Compound & Symmetry & System & lab value & Theory & Result \\
\hline
HfVMo2N2 & Amm2 & - & - & DFT (PBEsol) & lattice parameter along the a axis 2.996 angstrom; cell length b 7.048 angstrom; unit-cell edge length c 7.022 angstrom; density 10.07 g/cm^3; avg. NN distance rNN 2.003 angstrom \\
Zr2S3 & C2/m & -1.5% uniaxial strain along [100] & unstrained Zr2S3 (phase not stated): density = 4.29 g/cm³ & r2SCAN meta-GGA & lattice parameter along the a axis 6.194 angstrom; cell length b 10.93 angstrom; unit-cell edge length c 6.376 angstrom; density 4.544 g/cm^3; avg. NN distance rNN 2.538 angstrom; d_min(Zr–first shell) 2.530 angstrom \\
RhSn2 & I4/mcm & -2% biaxial strain parallel to (110) & unstrained RhSn2 (C16, I4/mcm): a = 6.4, c = 5.64 Å (above 500 C form); unstrained RhSn2 (CoGe2 type): density = 9.39 g/cm³ (low-temperature form) & r2SCAN meta-GGA & lattice parameter along the a axis 6.423 angstrom; unit-cell edge length c 5.613 angstrom; density 9.767 g/cm^3; avg. NN distance rNN 2.779 angstrom; d_min(Sn–first shell) 2.762 angstrom; d_max from Sn to its first coordination shell 3.492 angstrom \\
CrTi2Te4 & C2/m & ↑↑ spin arrangement & - & DFT (PBEsol) & lattice parameter along the a axis 14.09 angstrom; cell length b 3.756 angstrom; unit-cell edge length c 6.741 angstrom; density 6.896 g/cm^3; avg. NN distance rNN 2.698 angstrom \\
GeMg4O5 & I4/mmm & under 5 GPa pressure & - & r2SCAN meta-GGA & lattice parameter along the a axis 3.034 angstrom; unit-cell edge length c 21.52 angstrom; density 4.189 g/cm^3; avg. NN distance rNN 2.066 angstrom; d_min(Mg–first shell) 2.036 angstrom; d_max from Mg to its first coordination shell 2.280 angstrom \\
La2TiGeO7 & Cmc2_1 & - & - & r2SCAN meta-GGA & lattice parameter along the a axis 3.911 angstrom; cell length b 25.40 angstrom; unit-cell edge length c 5.494 angstrom; density 6.210 g/cm^3; avg. NN distance rNN 1.977 angstrom; d_min(Ge–first shell) 1.800 angstrom \\
SRO214 & I4/mmm & under 15 GPa pressure & Sr2RuO4 (I4/mmm) at ambient pressure: a = 3.871, c = 12.702 Å (diffraction); Sr2RuO4 (K2NiF4 type, I4/mmm) at ambient pressure: density = 5.911 g/cm³ & r2SCAN meta-GGA & lattice parameter along the a axis 3.759 angstrom; unit-cell edge length c 12.42 angstrom; density 6.438 g/cm^3; avg. NN distance rNN 2.056 angstrom \\
Mg2Ge3ZnS6 & P2/m & - & - & r2SCAN meta-GGA & lattice parameter along the a axis 6.451 angstrom; cell length b 3.730 angstrom; unit-cell edge length c 9.136 angstrom; density 3.960 g/cm^3; avg. NN distance rNN 2.623 angstrom; angle between the a and c axes of the conventional cell 90.08 ° \\